Simulation summary

PET-OMat-S (machine-learned potential) run on Ni3Cu3Sn2 in Pmm2, No. 25, (100)-plane biaxial strain: +3%, cell clamped out of plane finished: E_strained − E_unstrained = 20.73 meV atom⁻¹, mean biaxial stress (tension positive) = 7.407 GPa
DFT-PBE run on SnSi2Ge3 in I-4m2, +1.5% biaxial strain in the (001) plane, other dimensions held (remark: without LO-TO splitting) finished: maximum zone-center phonon frequency (no LO-TO splitting) = 359 1/cm
DFT-PBE run on Mg3Zn4O7 in R3m, No. 160, under biaxial strain of +2% in the (11-20) plane finished: hole eff. mass (directional harmonic avg.) = 0.719 m0, E_strained − E_unstrained = 6.402 meV atom⁻¹, mean biaxial stress (tension positive) = 4.312 GPa
vdW-DF2 run on KBeN in Cmce finished: theoretical bandgap energy = 1.6 eV
PBE+D3(BJ) run on silicon diselenide in Ibam, No. 72, uniaxial strain ε = -3.6% along [001] finished: effective mass of electrons = 0.58 m0
DFT-PBEsol run on ScIn3B3 in R3m, No. 160 finished: mean atomic volume = 20 Å3/atom
DFT-PBEsol run on TaSbV2O10 in P4, No. 75, under biaxial strain of -1.6% in the (001) plane finished: theoretical lowest direct band-gap energy E_dir = 2.252 eV
DFT-PBE run on ScNbVMo in Pm, No. 6, uniaxial strain ε = +0.75% along [100] finished: maximum distance from Sc to its first-shell neighbors = 3.522 Å, strain averaged over the two transverse directions = -0.259 %
MACE-MPA-0 (machine-learned potential) run on ordered Ru2Ge0.5Si0.5 in P-6m2, No. 187 finished: elastic constant C11 = 347.5 GPa, elastic constant C12 = 367.0 GPa, elastic constant C13 = 194.4 GPa, elastic constant C33 = 359.3 GPa, elastic constant C44 = 25.96 GPa
DFT-PBEsol run on Sr2NbSnO6 in P4/mmm, No. 123 finished: mean atomic volume = 13 Å3/atom
MACE-MPA-0+D3(BJ) (machine-learned potential) run on antimony sulfide iodide in Pnma, No. 62 finished: mean atomic volume = 30 Å3/atom; vs observed: volume = 29.49 Å³/atom (diffraction)
DFT-PBEsol run on CdB2HfO6 in R-3, +2.4% biaxial strain in the (0001) plane, other dimensions held finished: E_strained − E_unstrained = 14.28 meV atom⁻¹, mean biaxial stress (tension positive) = 8.758 GPa
EAM (force field) run on PtAgCu2 in P2/m, No. 10 (remark: without LO-TO splitting) finished: maximum zone-center phonon frequency (no LO-TO splitting) = 249 1/cm
DFT-r2SCAN run on TiW in Pm-3m, No. 221 finished: formation energy = 0.1 eV/atom
DFT (LDA) run on Sc2AlN3 in P-3m1 finished: mean atomic volume = 10 Å3/atom
CHGNet 0.3.0+D3(BJ) (machine-learned potential) run on Cd2MnS3 in Imm2, No. 44, uniaxial strain ε = +1.5% along [010] finished: E_strained − E_unstrained = 0.297 meV atom⁻¹, σ (uniaxial, tension positive) = 0.269 GPa
optB88-vdW run on CaPbTe2 in P4/mmm, +2.4% biaxial strain in the (001) plane finished: hole eff. mass (directional harmonic avg.) = 0.184 m0, E_strained − E_unstrained = 11.70 meV atom⁻¹, mean biaxial stress (tension positive) = 2.123 GPa
DFT (LDA) run on boron phosphide in R-3m, No. 166 finished: Voigt–Reuss–Hill shear modulus = 163.3 GPa, E_VRH = 372.4 GPa, elastic constant C11 = 416.7 GPa, elastic constant C12 = 70.96 GPa, elastic constant C13 = 40.31 GPa; vs observed: BP (F-43m): shear modulus = 157 GPa (polycrystal, derived from nanoindentation modulus and X-ray bulk modulus), Young's modulus = 324 GPa
DFT-PBEsol run on Zr5TiN6 in C2/m, No. 12, uniaxial strain ε = +4.5% along [001] finished: a-axis lattice constant = 9.960 Å, unit-cell edge length b = 4.487 Å, length of lattice vector c = 6.660 Å, D_calc = 6.959 g/cm3, average nearest-neighbor distance = 2.244 Å, minimum distance from N to its nearest neighbors = 2.243 Å
DFT-PBE run on Mg4CuO5 in R-3m, No. 166 finished: D_calc = 4.136 g/cm3, average nearest-neighbor distance = 2.123 Å, a-axis lattice constant = 3.016 Å, length of lattice vector c = 36.81 Å, average of the 6 shortest interatomic distances from the Cu site = 2.153 Å
DFT (LDA) run on SnSi11 in Cm, No. 8 (remark: doubtful: the gap is so narrow that the bands may be inverted) finished: effective mass of electrons = 0.27 m0
PBE+D3(BJ) run on AlB5N6 in Amm2, No. 38 finished: theoretical bandgap energy = 2.3 eV
PET-MAD-S 1.6 (machine-learned potential) run on ReMoO6 in Cmmm, No. 65 finished: mean atomic volume = 15 Å3/atom
SevenNet-l3i5 (machine-learned potential) run on YTiO3 in R-3c (remark: without LO-TO splitting) finished: maximum zone-center phonon frequency (no LO-TO splitting) = 517 1/cm; vs observed: YTiO3 (Pnma): highest zone-centre phonon = 650 cm⁻¹ (single crystal, 80 K, polarized Raman scattering)
EAM (force field) run on Fe7Ni in Im-3m, +0.8% biaxial strain in the (111) plane finished: E_strained − E_unstrained = 1.933 meV atom⁻¹, mean biaxial stress (tension positive) = 3.328 GPa
DFT-PBE run on Ta5Cr3Al2C6 in P3m1, -1.5% biaxial strain in the (0001) plane (remark: doubtful) finished: electronic density of states near the Fermi level (within about 0.4 eV) = 0.479 states/eV per atom, spin polarisation near the Fermi level = 45.07 %, largest local magnetic moment (spin contribution) = 1.745 μB, E_strained − E_unstrained = 5.366 meV atom⁻¹
DFT-PBEsol run on MnFePtNi in Pmmm, No. 47, under biaxial strain of -0.8% in the (001) plane finished: mean atomic volume = 12 Å3/atom
GFN1-xTB (tight binding) run on Ga4AlP5 in Imm2, -3.6% biaxial strain in the (001) plane, other dimensions held finished: E_strained − E_unstrained = 30.52 meV atom⁻¹, mean biaxial stress (tension positive) = -6.661 GPa
SevenNet-0 (machine-learned potential) run on HfTa3C4 in Pm-3m finished: mean atomic volume = 12 Å3/atom
DFT-HSE06 run on Ca2ZrTiO6 in Pmm2, No. 25 finished: theoretical bandgap energy = 4.7 eV
PBE+D3(BJ) run on TaPt3S6Se2 in P2/m, No. 10, under biaxial strain of -2% in the (100) plane finished: E_strained − E_unstrained = 6.700 meV atom⁻¹, mean biaxial stress (tension positive) = -2.707 GPa
DFT-PBE run on SiO2 in P6222, -2% biaxial strain in the (0001) plane (remark: doubtful) finished: hole eff. mass (directional harmonic avg.) = 2.232 m0